According to GLLB-SC, Al2 P1 Sb1 [Pmc21] (ε_biax = +1% in the (001) plane, all other strains zero) has a theoretical smallest direct gap of 1.694 eV.
According to TPSS, Au1 Br1 Rb2 [R-3m] (lattice fixed to that of Rb2AuCl) has a theoretical smallest direct gap of 3.223 eV.
In the lab, unstrained Ga2 Se3 (α, sphalerite, F-43m) shows a smallest direct gap of 2.1 eV. At the GW (G₀W₀@r2SCAN) level, Ga2 Se3 [I41md] (biaxial ε_∥ = +1.2%, (001) plane) shows a theoretical smallest direct gap of 3.188 eV.
According to HISS, Al6N5As [P31m] has a theoretical smallest direct gap of 4.740 eV.
At the mTASK level, In2 S1 Te1 [Pmn21] (+2% [001] uniaxial strain) shows a theoretical smallest direct gap of 2.093 eV.
According to BLYP, Al5 N6 Sc1 [P-4m2] (biaxial ε_∥ = -0.8%, (110) plane) has a theoretical smallest direct gap of 2.956 eV.
According to LDA, Ba2 Cd1 O3 [Immm] (lattice fixed to that of Sr2CdO3) has a theoretical smallest direct gap of 2.131 eV.
At the HSE06 level, Na2CuAg3Cl6 [C2] shows a theoretical smallest direct gap of 2.706 eV.
At the HISS level, S4 Sn1 Ti1 [P3m1] (ε_biax = -3% in the (0001) plane, all other strains zero) shows a theoretical smallest direct gap of 1.691 eV.
At the RS-DDH+SOC level, Hf1 Se4 Sr2 [Pbam] shows a theoretical smallest direct gap of 1.970 eV.
According to evGW0@PBEsol, Mg3 O8 Zn5 [P3m1] has a theoretical smallest direct gap of 3.318 eV.
According to mTASK, Al1 K1 Se2 [I4/mcm] has a theoretical smallest direct gap of 5.521 eV.
At the HISS+SOC level, Al2 Mg1 Te4 [P4/nbm] shows a theoretical smallest direct gap of 0.958 eV.
At the GGA-PBEsol level, Ca1 Ga2 S2 Se2 [Cccm] shows a theoretical smallest direct gap of 2.208 eV.
Measurements on MoTe2 (P63/mmc) find a smallest direct gap of 1.06 eV (roughly, as the A exciton's energy, at an unstated temperature, by spectroscopic ellipsometry, on exfoliated multilayer flakes). According to HSE06, 3R-MoTe2 [R3m] has a theoretical smallest direct gap of 1.488 eV.
Experimentally, As2 S3 (phase not stated) has a smallest direct gap of 2.9 eV (single crystal, optical absorption and reflectivity). According to mTASK, As2 S3 [Pnma] has a theoretical smallest direct gap of 1.912 eV.